Simulation summary

When Ca2La2InSnGe4 (space group P2/m) is calculated with SevenNet-l3i5 (machine-learned potential), the volume per atom is 26 A^3/atom.
When Y6N5F (space group C2/m) is calculated with PBEsol, the volume per atom is 14 A^3/atom.
When monoclinic TiZrAg₂Y₂S₈ (space group C2/m, #12) is calculated with HSE06, the volume per atom is 23 A^3/atom.
When SrNiF6 (space group R-3m) is calculated with r2SCAN, the volume per atom is 12 A^3/atom. Measurements on it find a volume of 12.02 Å³/atom (diffraction).
When monoclinic Cr₂CaO₆ (space group C2/m, #12) is calculated with r2SCAN, the volume per atom is 14 A^3/atom.
When orthorhombic Cd₂MgSe₂Te (space group Cmc2₁, #36) is calculated with PBEsol, the volume per atom is 29 A^3/atom.
We ran MACE-MPA-0 (machine-learned potential) on Mo2Rh4CoNi (space group Ima2) and found that its volume per atom is 14 A^3/atom.
We ran r2SCAN on rhombohedral AuCa₂O₂Cl (space group R3̄m, #166) and found that its volume per atom is 19 A^3/atom.
When hexagonal GaMg₃ (space group P6̄m2, #187) is calculated with PBEsol, the volume per atom is 21 A^3/atom.
When monoclinic Ca₆SeTe₅ (space group C2/m, #12) is calculated with PET-MAD-S 1.6+D3(BJ) (machine-learned potential), the volume per atom is 31 A^3/atom.
We ran MACE-MPA-0 (machine-learned potential) on hexagonal NiCoAs (space group P6̄2m, #189) and found that its volume per atom is 12 A^3/atom.
We ran r2SCAN+rVV10 on NbWMo2 (space group Immm) and found that its volume per atom is 16 A^3/atom.
We ran r2SCAN on monoclinic Sn₂Al₄La₃ (space group C2/m, #12) and found that its volume per atom is 26 A^3/atom.
When La2PbO5 (space group Pbam) is calculated with MACE-MPA-0 (machine-learned potential), the volume per atom is 14 A^3/atom.
We ran r2SCAN on tetragonal Ga₂Ir₄Ca₄SiGe (space group I4mm, #107) and found that its volume per atom is 20 A^3/atom.
We ran BLYP on trigonal Ba₂SeH₂ (space group P3̄m1, #164) and found that its volume per atom is 29 A^3/atom.
We ran HSE06+D3 on In8Se7S (space group R3m) and found that its volume per atom is 30 A^3/atom.
We ran MACE-MPA-0+D3(BJ) (machine-learned potential) on KNaEuNbO5 (space group P4/nmm) and found that its volume per atom is 15 A^3/atom.
We ran EAM (force field) on Ni8Zr7Ti (space group I4/mmm) and found that its volume per atom is 15 A^3/atom.
We ran PBEsol on hexagonal Pt₃SrSi₂ (space group P6₃/mmc, #194) and found that its volume per atom is 18 A^3/atom.
We ran HSE06 on monoclinic Ti₃HfSc₆N₈ (space group Cm, #8) and found that its volume per atom is 12 A^3/atom.
We ran PET-MAD-S 1.6 (machine-learned potential) on SrCaO2 (space group P4/mmm) and found that its volume per atom is 16 A^3/atom.
We ran PBEsol on tetragonal ZrMg (space group P4/nmm, #129) and found that its volume per atom is 22 A^3/atom.
We ran PET-OMAD-S (machine-learned potential) on hexagonal GaPdSr (space group P6̄2m, #189) and found that its volume per atom is 21 A^3/atom.